Simulation summary

Formula	Space group	Case	Theory	Remark	Result	expt.
Sn₄Se₅S₃	Cm	+1% biaxial strain in the (010) plane	DFT-PBEsol	doubtful: the gap is so narrow that the bands may be inverted	hole mass (harmonic mean over directions) 0.517 m_e	-
BaSrTi2O6	P4mm	+2% biaxial strain in the (110) plane	DFT-PBE	-	computed smallest direct gap 2.250 eV	BaSrTi2O6 (alloy, Pm-3m): smallest direct gap 3.96 eV (film, optical transmittance)
B20 PtAl	-	at 12 GPa	DFT-PBE	doubtful	density of states within about 0.2 eV of the Fermi level 0.163 states/eV per atom	-
Ti₃Co₂NiSi₃	Amm2	-1.5% uniaxial strain along [100]	PET-OMat-S (machine-learned potential)	-	volume 13.0 Å³/atom	-
Ag₅CuSn₂	Pm	-1% uniaxial strain along [010]	DFT-r2SCAN	-	lattice constant a 7.922 Å; lattice constant b 4.636 Å; lattice constant c 7.935 Å; density 9.656 g/cm³; mean distance to the nearest neighbour 2.864 Å; shortest distance from Cu to its first shell of neighbours 2.812 Å	-
PbAs2S4	Pnma	at 6 GPa	DFT-PBE	-	hole mass (harmonic mean over directions) 0.571 m_e	-
Sb₂SeTe₂	C2/m	+0.5% biaxial strain in the (001) plane	PET-OMAD-S+D3(BJ) (machine-learned potential)	-	energy relative to the unstrained cell 0.179 meV/atom; mean in-plane stress, positive in tension 0.199 GPa	-
TaAg	Cmmm	on the lattice of WAg	DFT-PBE	-	density of states within about 0.2 eV of the Fermi level 0.674 states/eV per atom; mean Fermi velocity 5.852 10⁵ m/s	-